crystal; space group; system; functional; remark; result; experiment
C2Br3N; P21/c; P = 1.5 GPa; HSE06+D3(BJ); -; theoretical E_gap 4.5 eV; -
TiMoRuIr5; Pmm2; -; HSE06; -; theoretical E_gap 0.0 eV; -
kesterite Cu2ZnSnSe4; I-4; +2.25% biaxial strain in the (110) plane; PET-OMat-S+D3(BJ) (machine-learned potential); -; "ΔE vs. the undeformed cell 7.708 meV/atom; ⟨σ_∥⟩ (tension positive) 2.373 GPa"; -
FeZn6; Fm-3m; +2% biaxial strain in the (111) plane; PBEsol; doubtful; largest atomic spin magnetic moment 1.359 μ_B; -
rock-salt SnTe; Fm-3m; +1.5% uniaxial strain along [111]; PET-OMat-S (machine-learned potential); -; volume per atom 33 Å³/atom; unstrained SnTe (Fm-3m): volume = 31.45 Å³/atom (diffraction)
P4SeO7; P-1; -; BLYP+D3; -; theoretical smallest direct gap 3.372 eV; -
t-zirconium oxide; -; shear strain of +2.25% between the [001] and [110] directions; BLYP; -; theoretical smallest direct gap 4.213 eV; ZrO2 (tetragonal, P42/nmc): smallest direct gap = 5.87 eV (film, nanostructure, 5 nm layers in Al2O3 nanolaminate, Al2O3 absorption subtracted, optical transmission and reflection)
Rh4Ni; R-3m; -; PBEsol; -; "transverse wave speed c_T in a polycrystalline solid 3.600 km/s; Debye temperature (elastic) 507.0 K"; -
C28H16N2; C2/c; -; non-SCC DFTB+LJ (tight binding); -; theoretical E_gap 1.8 eV; -
C2N2S2Se; Pnma; +3.6% biaxial (001) strain at constant perpendicular cell length; HSE06+D3(BJ); -; theoretical E_gap 3.3 eV; -
Bi2SSe2; R3m; -; SevenNet-l3i5+D3(BJ) (machine-learned potential); -; "VRH shear modulus G 16.05 GPa; Hill Young's modulus E_H 41.62 GPa; elastic stiffness c11 71.45 GPa; elastic stiffness c12 28.63 GPa; elastic stiffness c13 24.02 GPa; elastic stiffness c33 34.65 GPa"; -
La3Rh2ZnGa2; Imm2; -; PBEsol; -; volume per atom 22 Å³/atom; -